Simulation summary

We ran MACE-MPA-0 (machine-learned potential) on YInAlN3 [P21] and found that its cell volume per atom is 15 Å^3/atom.
When LaCoO3 [R-3c] is calculated with DFT-PBE, the cell volume per atom is 11 Å^3/atom. In the lab, LaCoO3 (Pm-3m) shows a volume of 11.15 Å³/atom (diffraction).
When WHfO4 [Cmmm] (under an applied pressure of 8 GPa) is calculated with MACE-MPA-0 (machine-learned potential) (remark: doubtful: it relaxed to a cell whose proportions differ from the given one's by over 8%), the cell volume per atom is 12 Å^3/atom.
We ran PET-OMat-S (machine-learned potential) on wurtzite GaAs and found that its cell volume per atom is 24 Å^3/atom. When GaAs (F-43m) is measured, the volume is 22.59 Å³/atom (diffraction).
When W2Al [P42/mnm] ((110)-plane biaxial strain: -0.5%) is calculated with DFT-PBE, the cell volume per atom is 15 Å^3/atom.
When Lu2CuGa8 [P4/mmm] is calculated with PET-OMat-S (machine-learned potential), the cell volume per atom is 18 Å^3/atom.
When PtCoSi2 [Pmn21] is calculated with MACE-MPA-0 (machine-learned potential), the cell volume per atom is 14 Å^3/atom.
We ran DFT-PBE on Ba3Ti2PbO9 [Amm2] (under an applied pressure of 16 GPa) and found that its cell volume per atom is 13 Å^3/atom.
We ran DFT-PBE on HfZrSi2O8 [I-4m2] and found that its cell volume per atom is 11 Å^3/atom.
When Ti3O5 [C2/m] ((100)-plane biaxial strain: +1%) is calculated with PET-OMat-S (machine-learned potential), the cell volume per atom is 11 Å^3/atom. In the lab, unstrained Ti3O5 (C2/m) shows a volume of 10.93 Å³/atom (diffraction).
When BaSrZr2O6 [Pmm2] (at 3 GPa) is calculated with DFT-PBEsol, the cell volume per atom is 14 Å^3/atom.
We ran DFT-PBEsol on CsRbGe2Cl6 [Pm] (-1.6% uniaxial strain along [100]) and found that its cell volume per atom is 31 Å^3/atom.
When 2H-WSe2 is calculated with r2SCAN+rVV10, the cell volume per atom is 21 Å^3/atom. When it is measured, the volume is 20.26 Å³/atom (diffraction).
We ran DFT-r2SCAN on defect chalcopyrite HgGa2Se4 [I-4] (+1% biaxial strain in the (001) plane) and found that its cell volume per atom is 26 Å^3/atom.
When simple cubic Bi is calculated with rSCAN, the cell volume per atom is 35 Å^3/atom. In experiments on Bi (R-3m), the volume is 35.39 Å³/atom (diffraction).
When Pb4CI4 [I4/mmm] is calculated with DFT-PBEsol, the cell volume per atom is 30 Å^3/atom.